Computed values

Within hybrid DFT (HSE06), the (001) surface of Ca3RhCu (Pmmn) (12.9 Å film) (remark: doubtful: it includes the strain energy of another functional's geometry) is found to have a surface energy of 0.52 J/m2.
orthorhombic InGaNSb (Pmn2₁, no. 31) was studied in DFT (r2SCAN), where its density of states within about 0.2 eV of the Fermi level equals 0.146 states/eV per atom.
a trigonal NaNiO₆I(112̄0) slab (P312, no. 149) (7.4 Å thick) was studied in hybrid DFT (HSE06), where its mean distance to the nearest neighbour equals 1.863 Å, its distance between the film's outermost nuclei equals 7.685 Å and its shortest distance between two atoms equals 1.742 Å.
Within DFT (r2SCAN), a trigonal In₂Ga₂PSb₃(112̄0) slab (P3m1, no. 156) (10.8 Å thick) is found to have an ionization potential of 4.91 eV.
a rhombohedral elemental rhodium(0001) slab (R3̄m, no. 166) (13.1 Å thick) was studied in rMS-RPBEl (remark: doubtful: it includes the strain energy of another functional's geometry), where its surface energy equals 2.06 J/m2.
Within GAM, ScZrGe (P4/nmm) is found to have a volume of 21.1 Å³/atom.
Within DFT (r2SCAN), the point defect Ru_Ir in rhombohedral Ir₂CoGa₄ (R3̄m, no. 166) (1 in every 8 substituted) is found to have a substitution energy of 0.71 eV.
tetragonal Nb₃Ag₂ (I4/mmm, no. 139) was studied in DFT (r2SCAN), where its density of states within about 0.2 eV of the Fermi level equals 0.637 states/eV per atom.
Within hybrid DFT (HSE06), a monoclinic CdZnSSe(010) slab (Pm, no. 6) (6.0 Å thick) is found to have a calculated band gap of 3.07 eV. Measurements on Cd0.5Zn0.5S0.5Se0.5 (wurtzite, P63mc) find a band gap of 2.43 eV (film, 300 K, optical transmission).
Within DFT (PBEsol), monoclinic Mg₂Zn₄InGa₃O₁₂ (Pm, no. 6) is found to have a mean distance from In to its 5 nearest neighbours of 2.053 Å and a mean distance from Ga to its 5 nearest neighbours of 2.031 Å.
Within rVV10, an atomically thin sheet of monoclinic SnBiSbTe₄ (P2/m, no. 10) (2 layers thick) is found to have an ionization potential of 5.00 eV.
NbMo4CuAl2 (Pm) was studied in r2SCAN+D3(BJ), where its density of states within about 0.4 eV of the Fermi level equals 0.558 states/eV per atom.
Within r2SCAN+rVV10, the neutral point defect V_Pd (4-fold site) in tetragonal La₂Pd₃TiGe₄ (P4̄m2, no. 115) (30-atom supercell, referenced to the pure elements) is found to have a formation energy of 2.76 eV.
Within DFT (PBEsol), trigonal Ti₅NbAl₂C₄ (P3̄m1, no. 164) is found to have a density of states within about 0.4 eV of the Fermi level of 0.334 states/eV per atom, a shear modulus (Hill average) of 130.1 GPa, a Young's modulus (Hill average) of 311.2 GPa, an elastic constant C11 of 359.4 GPa, an elastic constant C12 of 83.33 GPa and an elastic constant C13 of 90.60 GPa.
The point defect Lu_Pt in fct CoPt (1 in every 16 substituted) was studied in BLYP (remark: doubtful: it includes the strain energy of another functional's geometry), where its substitution energy equals -0.94 eV.
Fe substituting for Ir in HfIrRhSn (I-4m2) (20% Fe) was studied in DFT (r2SCAN), where its lattice constant a equals 4.234 Å, its lattice constant c equals 7.405 Å, its mean distance from the doped site to its 12 nearest neighbours equals 2.844 Å and its change in volume per atom equals -1.155 %.
Within DFT (PBEsol), Sc2Ti6As3P (Amm2) is found to have a volume of 16.1 Å³/atom.
Within DFT (r2SCAN), the point defect Li_Cu in a sheet of copper metagermanate (1 in every 6 substituted) is found to have a net spin moment of the cell of 4 μB and a largest spin moment on one atom of 0.685 μB.
The point defect Se_Si (site 3 of 3) in moissanite-6H (carborundum) (1 in every 24 substituted) was studied in vdW-DF2 (remark: doubtful: it includes the strain energy of another functional's geometry), where its substitution energy equals 6.28 eV.
monoclinic Pt₄SSe₄Te₃ (Pm, no. 6) was studied in r2SCAN+D3(BJ), where its lattice constant a equals 6.630 Å, its lattice constant b equals 3.842 Å, its lattice constant c equals 10.33 Å, its density equals 9.535 g/cm³, its mean distance to the nearest neighbour equals 2.542 Å and its β of the conventional cell equals 90.17 °.
Within DFT (PBEsol), a rhombohedral Rh₂Co₃(112̄0) slab (R3̄m, no. 166) (10.3 Å thick) is found to have a calculated band gap of 0.00 eV.
Within DFT (r2SCAN), a neutral In-on-Sb antisite (site 1 of 3) in In3Al4As4Sb3 (Cm) (42-atom cell, from the pure elements) is found to have a formation energy of 2.11 eV.
Within PET-OMat-S (machine-learned potential), the point defect Co_Cu in tetragonal Ti₄Rh₅Cu (P4/mmm, no. 123) (1 in every 4 substituted) is found to have a substitution energy of 0.75 eV.
Within hybrid DFT (HSE06), tetragonal Fe₂Co (I4/mmm, no. 139) (remark: doubtful: it includes the strain energy of another functional's geometry) is found to have a formation energy of -0.30 eV/atom.
The point defect Lu_La (site 1 of 2) in monoclinic La₂TaNbO₈ (P2, no. 3) (1 in every 4 substituted) was studied in r2SCAN+rVV10 (remark: doubtful: it includes the strain energy of another functional's geometry), where its substitution energy equals 0.34 eV.
The point defect Ni_Cu (site 2 of 3) in rhombohedral AgCu (R3̄m, no. 166) (Ni doping level: 6.67%) was studied in DFT (PBEsol), where its density of states within about 0.4 eV of the Fermi level equals 0.323 states/eV per atom.
Within mBEEF, the neutral point defect V_In in hexagonal Ti₂Pd₂InGa (P6̄m2, no. 187) (36-atom supercell, referenced to the pure elements) (remark: doubtful: it includes the strain energy of another functional's geometry) is found to have a formation energy of 1.61 eV.
Within DFT (PBEsol), hexagonal NbV₂ (P6₃/mmc, no. 194) is found to have a density of states within about 0.4 eV of the Fermi level of 1.014 states/eV per atom.
Within DFT (r2SCAN), the point defect Pb_Mg (12-fold site) in tetragonal dimagnesium germanide (P4/nmm, no. 129) (1 in every 16 substituted) is found to have a density of states within about 0.4 eV of the Fermi level of 0.239 states/eV per atom.
orthorhombic HfTi₂Fe₃Ir₃Ga₃ (Imm2, no. 44) was studied in HISS, where its calculated band gap equals 1.79 eV.
The neutral point defect Na_Li in tetragonal NaLiBa₂H₆ (P4/mmm, no. 123) (40-atom supercell, referenced to the pure elements) was studied in MACE-MPA-0 (machine-learned potential), where its formation energy equals 0.94 eV.
a tetragonal Y₂IrSi₂(100) slab (P4/mbm, no. 127) (6.4 Å thick) was studied in DFT (r2SCAN), where its surface energy equals 1.59 J/m2.